Mg$_2$P$_2$Se$_6$ (R$\bar{3}$)
functional: r²SCAN+rVV10
mean atomic volume: 23.9 Å3/atom
observed: volume = 23.91 Å³/atom (diffraction)

V3MoO6 (R3)
functional: r²SCANh
mean atomic volume: 10.4 Å3/atom

KNa$_2$AuO$_2$ (Pnnm)
functional: DFT-r2SCAN
mean atomic volume: 17.9 Å3/atom
observed: volume = 18.71 Å³/atom (diffraction)

TiTaSe (P4/nmm)
functional: DFT-PBEsol
mean atomic volume: 17.9 Å3/atom

Ba$_2$Mg$_3$H$_{10}$ (C2/m)
functional: DFT-r2SCAN
mean atomic volume: 12.7 Å3/atom

Bi16O25 (I-42m)
functional: r²SCAN+rVV10
mean atomic volume: 16.2 Å3/atom

Li$_2$MgTiO$_4$ (P2/m)
functional: r²SCAN+rVV10
mean atomic volume: 8.9 Å3/atom

ScNiCu$_2$ (I4/mmm)
functional: DFT-r2SCAN
mean atomic volume: 13.2 Å3/atom

CoFeS$_4$ (P2$_1$/c)
functional: DFT-r2SCAN
mean atomic volume: 13.6 Å3/atom

Cs$_2$WO$_4$ (Pnma)
functional: r²SCAN+rVV10
mean atomic volume: 22.6 Å3/atom

cubic AlP
functional: DFT-HSE06
mean atomic volume: 20.6 Å3/atom

Mg$_3$Nb$_2$O$_8$ (Cmce)
functional: DFT-r2SCAN
mean atomic volume: 12.0 Å3/atom